Computed values

compound & space group & system & functional & remark & highest-frequency Γ mode without LO–TO splitting [cm^-1] & experiment \\
\hline
cubic Cu2 O1 & Pn-3m, No. 224 & uniaxial strain ∥ [111]: +3% & PET-MAD-S 1.6 (machine-learned potential) & without LO-TO splitting & 666 & unstrained Cu2 O1 (Pn-3m): highest zone-centre phonon 79 meV (Γ4- (Γ15-) mode) \\
rhombohedral Ge1 Mg1 N2 & R3m, No. 160 & - & LDA & doubtful; without LO-TO splitting & 838 & - \\
willemite-II Si3N4 & - & strained +3.38% in shear between [001] and [110] & GGA-PBE & without LO-TO splitting & 917 & unstrained Si3N4 (P63/m): highest zone-centre phonon 1047 cm⁻¹ (Raman) \\
orthorhombic Bi1 Na1 O6 Zr2 & Amm2, No. 38 & - & GGA-PBE & without LO-TO splitting & 741 & - \\